| Crystal | Space group | measured | Method | Remark | Result |
|---|---|---|---|---|---|
| triclinic RbC4PO3 | P1 | - | r2SCAN+rVV10 | - | B0 65 GPa |
| TaMnB4 | P6/mmm | - | DFT (r2SCAN) | - | maximum on-site magnetic moment 2.92 Bohr magnetons; μ_0M_s 0.66 T; magnitude of the spin polarisation P at the Fermi energy 4 %; ferromagnetic stabilization energy relative to the lowest competing magnetic order 8 meV per magnetic atom |
| Ca2Rh2In | P4/mbm | - | DFT (r2SCAN) | - | mean atomic volume 21 Å3/atom |
| CsCu5S3 | Pmma | band gap 1.41 eV (UV-vis diffuse reflectance) | PBE0 | - | Eg (PBE0) 1.83 eV |
| tetragonal LiKF2 | I-42d | - | r2SCAN+rVV10 | - | E_f -3.0 eV/atom |
| hexagonal BeScSi | P-6m2 | - | the RPA on formation and cohesion (on PBEsol's orbitals) | - | ΔEf^RPA -0.60 eV/atom; RPA atomization energy per atom 4.32 eV/atom |
| CsRbSnI6 | P-4n2 | - | r2SCAN+rVV10 | - | calculated lowest direct bandgap 0.64 eV |
| monoclinic Cr2Cd3O6 | C2/m | - | r2SCAN+U | the magnetic order is undecided | net magnetic moment μ 0.5 μB per atom |
| orthorhombic ThCaCs2O4 | Pnnm | - | hybrid DFT (HSE06) | - | calculated energy gap 4.1 eV |
| rhombohedral SbCN3 | R-3c | - | PBE0 | - | mean atomic volume 10 Å3/atom |
| rhombohedral Hf2CaSrO6 | R3 | - | PBE0 | - | calculated energy gap 6.9 eV |
| orthorhombic Ni2Sc5Y | Amm2 | - | DFT-PBE | - | calculated energy gap 0.0 eV |
| Mn7O12 | C2/m | - | r2SCAN+U | - | E_f -1.9 eV/atom |
| kotulskite (PdTe) | P63/mmc | formation enthalpy -37.7 kJ/mol (kotulskite, 298.15 K) | r2SCAN+rVV10 | - | E_f -0.4 eV/atom |
| hexagonal FeCr3Ta2 | P63/mmc | - | DFT-PBEsol | - | calculated energy gap 0.0 eV |
| hexagonal ZnRu3Lu2 | P63/mmc | - | DFT (r2SCAN) | - | maximum on-site magnetic moment 0.74 Bohr magnetons; μ_0M_s 0.22 T; magnitude of the spin polarisation P at the Fermi energy 16 %; ferromagnetic stabilization energy relative to the lowest competing magnetic order 5 meV per magnetic atom |